We ran DFT-LDA on Sc₃NiBC₃ [Cm] (remark: doubtful: it includes the strain energy of another functional's geometry) and found that its enthalpy of formation is -0.5 eV per atom.
When Sn₅MgO₆ [P4mm] ((001)-plane biaxial strain: +1.6%) is calculated with LAK, the average electron effective mass is 0.38 mₑ.
When NaO [Immm] (under biaxial strain of -3.6% in the (010) plane, other dimensions fixed) is calculated with DFT (PBE), the hole effective mass m_h* harmonically averaged over directions is 2.710 mₑ, the total energy per atom referenced to zero strain is 14.33 meV atom⁻¹ and the mean in-plane normal stress in the tension-positive convention is -4.707 GPa.
Experimentally, unstrained C (diamond, Fd-3m) has a band gap of 5.45 eV (298 K). When C [R3̄m] ([112̄0] axis strained uniaxially by +0.5%) is calculated with DFT-LDA, the calculated bandgap is 0.0 eV.
We ran DFT (PBE) on Sr₃HfTi₂O₉ [P4/mmm] ((001)-plane biaxial strain: +2%) and found that its mean atomic volume is 13 A^3/atom.
When CsTlF3 [Fm-3m] is calculated with HSE06@PBE, the calculated bandgap is 3.3 eV.
When ZrTiO4 [I-4m2] (+1.6% biaxial strain in the (001) plane) is calculated with DFT (PBE), the lowest optical-branch frequency at the BZ center (negative for an imaginary mode) is -221.1 1/cm and the ε_∞ (isotropic average) is 5.630.
When MgCu₃S₂Se₂ [P3m1] is calculated with PET-MAD-S 1.6 (machine-learned potential), the G_H is 17.39 GPa, the Young's modulus E in the Hill approximation is 48.36 GPa, the single-crystal elastic constant C11 is 98.80 GPa, the single-crystal elastic constant C12 is 63.05 GPa, the single-crystal elastic constant C13 is 57.53 GPa and the single-crystal elastic constant C33 is 108.0 GPa.
When half-Heusler ScNiBi [F-43m] is calculated with r2SCAN meta-GGA (remark: doubtful: the gap is so narrow that the bands may be inverted), the average electron effective mass is 0.77 mₑ.
We ran PET-OMat-S (machine-learned potential) on Pd₂CoNiO₄ [C2/m] and found that its mean atomic volume is 11 A^3/atom.
When CoPt₂Ni [Pmmm] ((001)-plane biaxial strain: -1.5%) is calculated with DFT (PBEsol), the lattice parameter along the a axis is 2.627 Å, the unit cell dimension b is 3.562 Å, the cell parameter along the c axis is 5.401 Å, the D_calc is 16.68 g/cc, the average distance from each atom to its closest neighbor is 2.591 Å and the shortest bond length from Ni to its first coordination sphere is 2.594 Å.
As measured, Sn (I41/amd) has a volume of 27.06 Å³/atom (298 K, diffraction). When β-Sn [I41/amd] is calculated with DFT-LDA, the mean atomic volume is 26 A^3/atom.
We ran DFT (PBE) on Hf₂Pt₂S₇Se [Cm] and found that its enthalpy of formation is -0.9 eV per atom.
We ran DFT-LDA on InGaSeTe [R3m] and found that its calculated lowest direct bandgap is 0.312 eV.
When PbSnSTe [Pmm2] ((001)-plane biaxial strain: +1%) is calculated with r2SCAN meta-GGA, the total energy per atom referenced to zero strain is 1.527 meV atom⁻¹ and the mean in-plane normal stress in the tension-positive convention is 0.800 GPa.
When In₂Ga₃AlSb₆ [Pmm2] ((100)-plane biaxial strain: +1.2%) is calculated with PET-MAD-S 1.6 (machine-learned potential), the mean atomic volume is 31 A^3/atom.
We ran GW (G₀W₀@PBE) on niningerite (MgS) (under an applied pressure of 5 GPa) and found that its calculated lowest direct bandgap is 5.545 eV.
When Na6MnO4 [P63mc] is calculated with HSE06 hybrid DFT, the net magnetic moment μ is 0.5 Bohr magnetons per atom.
In the lab, unstrained InAs (F-43m) shows a volume of 27.79 Å³/atom (diffraction). When zinc-blende InAs ((001)-plane biaxial strain: -2%) is calculated with GFN1-xTB (tight binding), the mean atomic volume is 28 A^3/atom.
When an ultrathin sheet of HfZrSiGeTe₈ (uniaxial Δa/a_0 = -1%, with a the shortest lattice vector) is calculated with DFT (PBE) (remark: doubtful), the electron affinity (EA) is 4.0 eV.
We ran MS2 on NbMo₃S₈ [Pmm2] (strained +1.5% in shear between [100] and [001]) and found that its electronic density of states near the Fermi level (within about 0.4 eV) is 0.226 states/eV per atom.
We ran HSE06@PBE on Li2TaNbO6 [R-3] (at 12 GPa) and found that its calculated lowest direct bandgap is 5.020 eV.
Measurements on In2Ge2O7 (C2/m) find a volume of 12.73 Å³/atom (300 K, diffraction). When thortveitite-type In₂Ge₂O₇ [C2/m] is calculated with r²SCAN+rVV10, the mean atomic volume is 13 A^3/atom.
When SnGeO₃ [C2/m] ((001)-plane biaxial strain: -0.75%) is calculated with rev-vdW-DF2, the hole effective mass m_h* harmonically averaged over directions is 0.470 mₑ, the total energy per atom referenced to zero strain is 0.846 meV atom⁻¹ and the mean in-plane normal stress in the tension-positive convention is -1.139 GPa.